* monoclinic As2 Co1 Mn1 P2 (space group P2/m, No. 10), 1 + 1 superlattice: SCAN (remark: doubtful: it includes the strain energy of another functional's geometry) formation energy -0.3 eV per atom
* monoclinic Co1 Fe1 Mn1 Ni2 (space group Pc, No. 7), 2 + 2 superlattice: RPBE density of states within about 0.4 eV of the Fermi level 1.198 states/eV per atom, spin polarisation near the Fermi level -32.08 %, largest spin moment on one atom 3.092 μB
* trigonal Co1 Cu2 Ni4 Pt1 (space group P3m1, No. 156), 2 + 2 superlattice: PBE (remark: doubtful: it includes the strain energy of another functional's geometry) formation energy 0.1 eV per atom
* rock-salt NaCl (space group Fm-3m, No. 225): PBEsol lattice constant a 5.602 Å, density 2.208 g/cm³, mean distance to the nearest neighbour 2.801 Å, mean distance from Na to its 6 nearest neighbours 2.801 Å; vs measured: a = 5.639 Å (single crystal, equal to 2d of 200 planes), density = 2.18 g/cm³
* orthorhombic Se2 Si1 (space group Ibam, No. 72): optB88-vdW volume 29 Å³ per atom; vs measured: volume = 28.28 Å³/atom (diffraction)
* monoclinic Hf2 S2 Se1 Te1 (space group Cm, No. 8): r2SCAN+D3(BJ) lattice constant a 26.03 Å, lattice constant b 3.715 Å, lattice constant c 6.450 Å, density 6.866 g/cm³, mean distance to the nearest neighbour 2.612 Å, β of the conventional cell 103.2 °
* monoclinic Ge1 Se1 Sn1 Te1 (space group Cm, No. 8), 2 + 2 superlattice: TPSS (remark: doubtful: the gap is so narrow that the bands may be inverted) hole mass (harmonic mean over directions) 0.131 m_e
* In4Sb3As (space group Cm): PBE formation energy -0.1 eV per atom